r2SCAN+rVV10 run on GeTeCl2 (space group P21/m) finished: density = 3.26 g/cm³, energy above competing phases = 92 meV/atom, cohesive energy = 2.94 eV/atom, states at Fermi level = 0.10 per eV per atom
HSE06+D3 run on tellurium dioxide (space group Fdd2) finished: volume = 15.2 Å³ per atom [experiment: TeO2 (P41212): volume = 14.66 Å³/atom (diffraction)]
HSE06+D3 run on AgSi2As3 (space group Cc) finished: calculated least direct gap = 0.75 eV, density = 5.06 g/cm³, energy above competing phases = 82 meV/atom
a learned potential, at 300 K with vibrations, on a structure that the potential relaxed and DFT didn't run on Co5Be3GeSi (space group R3m) finished: volume at 300 K with vibrations by a learned potential = 9.70 Å³ per atom
full matrix elements in PBEsol, on HSE06's bands run on Zn2GaAsS2 (space group Cmc21), carriers: electrons finished: electron mobility from full matrix elements = 900 cm²/(V s)
DFT-HSE06 run on Rb4TlZr7Ti4Nb7O42 (space group P1) finished: energy of formation = -2.98 eV per atom
DFT-r2SCAN run on Li2SiAs2 (space group Fdd2) finished: energy of formation = -0.54 eV per atom
DFT-HSE06 run on Sc2RhTa3O6F12 (space group P-3) finished: calculated band gap = 4.59 eV
DFT-r2SCAN run on Rb3Zn4As4Br (space group P4/mmm) finished: calculated band gap = 0.00 eV
DFT-PBEsol run on WPtP (tungsten platinum phosphide) (space group Pnma) finished: calculated band gap = 0.00 eV
DFT-r2SCAN run on Li2Ge3B12 (space group P42/mmc), (111) surface finished: surface energy = 1.47 J/m²
DFT-r2SCAN run on PaCoC2 (protactinium cobalt carbide) (space group P4/nmm) finished: shear modulus = 141 GPa, Young's modulus = 358 GPa
DFT-r2SCAN run on LiPr4Ga12 intermetallic (space group Im-3m) (remark: 4f moments left out) finished: net moment = 0.00 μB per atom
r2SCAN with the gap of HSE06, with independent particles run on FeGa2N3 (iron gallium nitride) (space group Cmc21) finished: film's extinction coefficient k at 193 nm = 1.15, film's refractive index n at 193 nm = 2.12
DFT (LDA) run on Al3B4 (aluminum boride) (space group R-3m) finished: net moment = 0.00 μB per atom
DFT-HSE06 run on Si7Se12S2 (space group Ibam) finished: net moment = 0.00 μB per atom
DFT-HSE06 run on LaLuTi2O5S2 (space group I4mm) finished: calculated least direct gap = 1.85 eV, calculated band gap with spin-orbit coupling = 1.76 eV
DFT-r2SCAN run on ordered Hf0.5Zr0.5Cu (0 0 1) surface (space group Cm) finished: surface energy = 1.74 J/m²
DFT-r2SCAN run on BaTi2Ge2Te3 (space group Cmcm) finished: bulk modulus = 37 GPa
DFT-r2SCAN run on indium(III) iodide (space group P21/c) finished: bulk modulus = 5 GPa
r2SCAN+rVV10 run on Po2Te3 (space group R-3m) finished: spin polarisation of the current, negative for the minority spin = 0.00 %, root-mean-square Fermi velocity = 14.47 10⁵ m/s, lowest plasma frequency of any direction = 8.05 eV, resistivity times mean free path = 8.4 10⁻¹⁶ Ω m², resistivity times mean free path, along the best axis = 7.5 10⁻¹⁶ Ω m², resistivity times mean free path, along the worst axis = 10.8 10⁻¹⁶ Ω m²
DFT-r2SCAN run on AgAuGa2Te4 (space group I-4) finished: energy of formation = -0.30 eV per atom
DFT-r2SCAN run on NaMgBr3 (space group Pnma) finished: net moment = 0.00 μB per atom
DFT-r2SCAN run on aluminum vanadate (space group Cmcm) finished: electronic permittivity by r2SCAN = 3.85
DFT-PBEsol run on YSc2O4 (yttrium scandium oxide) (space group Cmcm) finished: bulk modulus = 184 GPa
DFT-HSE06 run on Li5Nb5Rh5Tl2In3 (space group C2) finished: calculated band gap = 1.21 eV
full matrix elements in PBEsol, on HSE06's bands run on ordered In0.5Ga1.5O3 (space group R3), carriers: electrons finished: electron mobility from full matrix elements = 380 cm²/(V s)
r2SCAN+rVV10 run on TaAsS (space group Immm) finished: energy of formation = -0.75 eV per atom
r2SCAN, for the best-conducting or the mean polarisation run on Mg14Ti7O12N9 (space group P-3m1) finished: energy of the lowest plasmon for the best-conducting or the mean polarisation = 1.63 eV
r2SCAN+rVV10 run on TaIrGe (tantalum iridium germanide) (space group F-43m) finished: density = 13.93 g/cm³, energy above competing phases = -156 meV/atom, cohesive energy = 7.35 eV/atom
DFT-PBEsol run on Au10Ga2Al33N35 (gold gallium aluminum nitride) (space group P3m1) finished: volume = 11.4 Å³ per atom
r2SCAN+rVV10 run on ordered Sn0.5Ge0.5Te (space group Cm) finished: net moment = 0.00 μB per atom